First-principles data

CsGaSnTe4 in P4/nbm, No. 125 was studied in r2SCAN+rVV10, where its density equals 4.83 g/cm3 and its crystal binding energy relative to isolated atoms equals 3.05 eV atom⁻¹.

Within HSE06, ordered Cs0.25K0.75F in C2/m, No. 12 is found to have a magnetic moment of 0.00 μB per atom.

Within r2SCAN, V5OsBeSi in Pmm2, No. 25 is found to have a density of 8.03 g/cm3, a crystal binding energy relative to isolated atoms of 5.39 eV atom⁻¹ and a Fermi-level density of states of 0.89 per eV per atom.

Within r2SCAN, Ge3N4 in Cmmm, No. 65 is found to have a density of 6.30 g/cm3, a ΔE vs. competing phases of 229 meV/atom and a crystal binding energy relative to isolated atoms of 4.33 eV atom⁻¹. Experiment gives Ge3N4 (hexagonal) a density of 5.25 g/cm³ (powder, 298 K).

Within r2SCAN+D4, 3R-WSe2 is found to have a volume of 20.9 Å3/atom. Experiment gives WSe2 (P63/mmc) a volume of 20.15 Å³/atom (diffraction).

Mn2Rh3Ge in P-3m1 was studied in r2SCAN, where its density equals 9.86 g/cm3, its ΔE vs. competing phases equals -18 meV/atom, its crystal binding energy relative to isolated atoms equals 5.02 eV atom⁻¹ and its Fermi-level density of states equals 0.25 per eV per atom.

Within r2SCAN+rVV10, Hg3BeTe2Cl4 in P3m1, No. 156 is found to have a magnetic moment of 0.00 μB per atom.

Within PBE, YAu2 in Fd-3m, No. 227 is found to have a magnetic moment of 0.00 μB per atom.

Within r2SCAN, RbSrTiRuO6 in F-43m is found to have a volume of 12.1 Å3/atom.

Within PBE, GdScN2 in R-3m, No. 166 is found to have a magnetic moment of 1.75 μB per atom.

Within r2SCAN+rVV10, Lu2CuSe3Cl in R3m, No. 160 is found to have a formation energy of -1.70 eV atom⁻¹.

Within HSE06, Ag2RaGeTe4 in I222, No. 23 is found to have a calculated minimum direct band gap of 0.14 eV.

Si2O(SO4)3 in R-3c, No. 167 (start: r²SCAN) was studied in G0W0@r2SCAN, where its min. E_g^dir (G0W0, r2SCAN start) equals 10.16 eV and its difference between the direct and fundamental band gaps (G0W0 from r2SCAN) equals 0.00 eV.

Within r2SCAN, CsCl-type CsI is found to have an electronic contribution to the dielectric constant from r2SCAN of 3.20. As measured, it has an electronic permittivity of 3.09 (298 K).

InTaS2 in P63/mmc was studied in r2SCAN+rVV10, where its density equals 7.26 g/cm3, its ΔE vs. competing phases equals -37 meV/atom, its crystal binding energy relative to isolated atoms equals 5.30 eV atom⁻¹ and its Fermi-level density of states equals 0.35 per eV per atom.

Within PBE, K2Ti3Se6 in P-31m, No. 162 is found to have a density of 4.08 g/cm3, a crystal binding energy relative to isolated atoms of 4.25 eV atom⁻¹ and a Fermi-level density of states of 0.58 per eV per atom.

BaNiC2 in P4/mmm, No. 123 was studied in r2SCAN, where its density equals 4.31 g/cm3, its crystal binding energy relative to isolated atoms equals 5.60 eV atom⁻¹ and its Fermi-level density of states equals 0.13 per eV per atom.

Within r2SCAN, K2Li3FeO4 in P21/c is found to have a volume of 12.3 Å3/atom.

UNb2O7 in Cmcm, No. 63 was studied in r2SCAN, where its density equals 6.85 g/cm3, its ΔE vs. competing phases equals -8 meV/atom, its crystal binding energy relative to isolated atoms equals 6.95 eV atom⁻¹ and its Fermi-level density of states equals 0.08 per eV per atom.

NaAgTe in F-43m was studied in HSE06, where its calculated electronic band gap equals 1.44 eV.

Within HSE06, LuScO3 in Pnma, No. 62 is found to have a calculated electronic band gap of 6.45 eV.

Ca2CrOsO6 in P21/m, No. 11 was studied in r2SCAN, where its magnetic moment equals 0.00 μB per atom.

Within r2SCAN, Pt3Ga in I4/mcm, No. 140 is found to have a magnetic moment of 0.00 μB per atom.

K3TaS4 in I-43m was studied in PBE, where its formation energy equals -1.26 eV atom⁻¹.